Formula  Symmetry  Functional  Remark  Result  measured
Li3LaSb2  P-3m1  DFT-r2SCAN  -  modulus of elasticity in shear 32 GPa; elastic modulus (E) 78 GPa  -
Sr₃SnS₄  I4̄3m, #217  DFT-r2SCAN  -  net magnetization 0.00 μB per atom  -
Be₃SiAs₂Te₂  Pmma, #51  r2SCAN+rVV10  -  LTC in the direction of easiest heat flow at room temperature from the phonon Boltzmann equation at the r2SCAN level 70.27 W/m-K  -
LiPt2Al4  R-3m  DFT-PBEsol  -  E_f -0.87 eV atom⁻¹  -
CaLaNiN₂  Pnma, #62  DFT-r2SCAN  -  volume 16.4 Å^3/atom  -
Y₃Cu₂AuTe₆  P31m, #157  DFT-r2SCAN  -  E_f -1.04 eV atom⁻¹  -
RbTlAl₂O₄  Pmn2₁, #31  DFT-r2SCAN  -  E_f -2.55 eV atom⁻¹  -
Zn₆Se₇  C2/c, #15  r2SCAN+rVV10  -  density 5.26 g/cm^3; signed distance to the hull of all other phases (positive above) 48 meV atom⁻¹; cohesion energy 2.95 eV atom⁻¹  -
KYSnS4  P21  HSEsol  -  calculated band-gap energy 3.32 eV  -
Pt₂Ag₅H₄  P4/mmm, #123  r2SCAN+D4  -  E_f 0.00 eV atom⁻¹  -
wolframite-type nickel tungsten oxide  -  r2SCAN+U  without LO-TO splitting  highest optical phonon frequency at Γ 893 cm⁻¹  highest zone-centre phonon 892 cm⁻¹ (monoclinic wolframite, single crystal, 300 K, polarized Raman scattering)
Cr2O3  R-3c  r2SCAN+U  -  minimum optical phonon frequency at q = 0 259 cm⁻¹  -